* orthorhombic ordered Ta<sub>0.5</sub>Nb<sub>0.5</sub>WS<sub>4</sub> (No. 25): GFN1-xTB (tight binding) (remark: without LO-TO splitting) highest phonon wavenumber at q = 0 (without LO–TO splitting) 411 cm-1
* monoclinic ordered InP<sub>0.5</sub>As<sub>0.25</sub>Sb<sub>0.25</sub> (No. 6), uniaxial [001] strain of -0.75%: r²SCAN a-axis length 7.492 Å, lattice parameter b 4.335 Å, c 7.457 Å, crystal density 5.208 g/cm3, mean nearest-neighbour (NN) spacing 2.601 Å, shortest As–X distance (X in the first shell) 2.616 Å
* hexagonal Ti<sub>3</sub>V<sub>2</sub>Ge<sub>3</sub> (No. 193), uniaxial [0001] strain of +1.6%: r²SCAN volume 15.2 Å³ per atom
* monoclinic KHAs<sub>2</sub>O<sub>6</sub> (No. 14), (100) biaxial strain, ε = +3.6%: PBE volume 14.9 Å³ per atom [experiment: unstrained KHAs2O6 (P21/c): volume 13.29 Å³/atom (293 K, diffraction)]
* Pb2TiSnO6 (I4mm), -1% uniaxial strain along [100]: PBEsol c 8.120 Å, crystal density 8.723 g/cm3, mean nearest-neighbour (NN) spacing 2.072 Å, shortest Ti–X distance (X in the first shell) 1.874 Å, longest Ti bond length in the first coordination shell 2.071 Å, average lateral strain 0.321 %
* trigonal lanthanum yttriate (No. 156): PBEsol formation energy -3.53 eV atom⁻¹
* monoclinic ordered CoNiGe<sub>0.5</sub>Si<sub>1.5</sub> (No. 6): PBEsol (remark: doubtful: it includes the strain energy of another functional's geometry) formation energy -0.51 eV atom⁻¹
* trigonal zirconium(IV) telluride (No. 164): PBE+D3(BJ) a-axis length 3.876 Å, c 6.541 Å, crystal density 6.762 g/cm3, mean nearest-neighbour (NN) spacing 2.887 Å, shortest Zr–X distance (X in the first shell) 2.887 Å, longest Zr bond length in the first coordination shell 2.887 Å [experiment: a = 3.95, c = 6.63 Å (octahedral, metal-rich sample), density 6.38 g/cm³]
* monoclinic AgBiO<sub>2</sub> (No. 12): LDA volume 17.3 Å³ per atom
* monoclinic Ta<sub>3</sub>Hf<sub>2</sub>C<sub>5</sub> (No. 12): PBE density of states within about 0.2 eV of the Fermi energy 0.267 states/eV per atom
* Sr2TiMnO6 (P4/mmm): PBE (remark: not the ground state) volume 11.8 Å³ per atom
* cristobalite-type boron arsenate: PBEsol crystal density 3.570 g/cm3, mean nearest-neighbour (NN) spacing 1.513 Å, a-axis length 4.523 Å, c 6.809 Å, mean As-site bond distance (CN = 4) 1.711 Å [experiment: density 3.64 g/cm³, a = 4.467, c = 6.79 Å (tetragonal)]
* monoclinic BaCoNiF<sub>6</sub> (No. 9): PBE+U volume 15.8 Å³ per atom
* hexagonal ZrNbN<sub>2</sub> (No. 187), (0001) biaxial strain, ε = -3%: LDA density of states within about 0.2 eV of the Fermi energy 0.299 states/eV per atom, average Fermi velocity 4.692 10⁵ m/s, strain energy 44.20 meV atom⁻¹, average in-plane stress (tensile positive) -22.45 GPa
* rhombohedral GaSc<sub>3</sub>O<sub>6</sub> (No. 148): WC calculated E<sub>gap</sub> 4.14 eV
* monoclinic ordered Ge<sub>0.75</sub>Si<sub>0.25</sub>O<sub>2</sub> (No. 12), uniaxial [001] strain of +2%: r²SCAN a-axis length 8.617 Å, lattice parameter b 5.637 Å, c 4.449 Å, crystal density 5.746 g/cm3, mean nearest-neighbour (NN) spacing 1.825 Å, shortest Ge–X distance (X in the first shell) 1.853 Å
* rhombohedral ordered Cd<sub>0.5</sub>Hg<sub>0.5</sub>Se<sub>0.5</sub>Te<sub>0.5</sub> (No. 160): PBE a-axis length 4.550 Å, c 22.26 Å, crystal density 6.487 g/cm3, mean nearest-neighbour (NN) spacing 2.748 Å
* orthorhombic silicon(IV) sulfide: r²SCAN+rVV10 directionally averaged hole effective mass (harmonic mean) 1.529 m_e
* tetragonal ordered Sn<sub>0.25</sub>Si<sub>0.75</sub> (No. 115), (001) biaxial strain, ε = +1.5%: PET-OMat-S (machine-learned potential) volume 24.2 Å³ per atom
* Pb4SSeTe2 (Pmm2), +1.6% biaxial strain in the (001) plane: PET-MAD-S 1.6 (machine-learned potential) volume 32.3 Å³ per atom
* Al<sub>2</sub>YLuO<sub>6</sub> (R32, #155): PBE electron effective mass 1.47 m_e
* rhombohedral ZrSnGeSi<sub>3</sub>N<sub>8</sub> (No. 160): PBEsol electron effective mass 0.23 m_e
* ZrSiC2 (P3m1), -2% biaxial strain in the (0001) plane: MACE-MPA-0 (machine-learned potential) volume 13.1 Å³ per atom
* monoclinic InGa<sub>5</sub>P<sub>6</sub> (No. 8): PBEsol calculated minimum direct band gap 1.212 eV